## orthorhombic Sn2Cu3Co3 (Pmm2, orthorhombic), -1.5% uniaxial strain along [010]
MACE-MPA-0 (machine-learned potential) results
volume: 13 A^3/atom

## rhombohedral Sn3ZrS8 (R-3m, rhombohedral)
GGA-PBEsol results
volume: 23 A^3/atom

## orthorhombic ordered Mg0.5Zn0.5O (Pmn2_1, orthorhombic)
rigid-ion Morse (force field) results
volume: 12 A^3/atom

## monoclinic HgCd5S3Se3 (Cm, monoclinic), +1% biaxial strain in the (001) plane
GGA-PBE results
volume: 29 A^3/atom

## β-niobium subnitride
GGA-PBE results
volume: 14 A^3/atom

## zinc-blende boron nitride
GGA-PBE results
volume: 6 A^3/atom
lab value: volume 5.91 Å³/atom (diffraction)

## orthorhombic LiH2AlCO5 (Imma, orthorhombic)
PBE+D3(BJ) results
volume: 9 A^3/atom

## rhombohedral GeBiSbTe4 (R3m, rhombohedral), -1% biaxial strain in the (0001) plane
rev-vdW-DF2 results
volume: 32 A^3/atom

## rhombohedral Ni3Co (R-3m, rhombohedral)
r²SCAN results
volume: 11 A^3/atom

## trigonal ordered AlTe0.25Se0.5S0.25 (P3m1, trigonal), -1.5% biaxial strain in the (0001) plane
PBE+D2 results
volume: 25 A^3/atom

## tetragonal HfCdO2Se (P4/mmm, tetragonal)
PET-OMat-S (machine-learned potential) results
volume: 18 A^3/atom

## orthorhombic In2Al2PBi3 (Pmm2, orthorhombic)
PET-MAD-S 1.6 (machine-learned potential) results
volume: 32 A^3/atom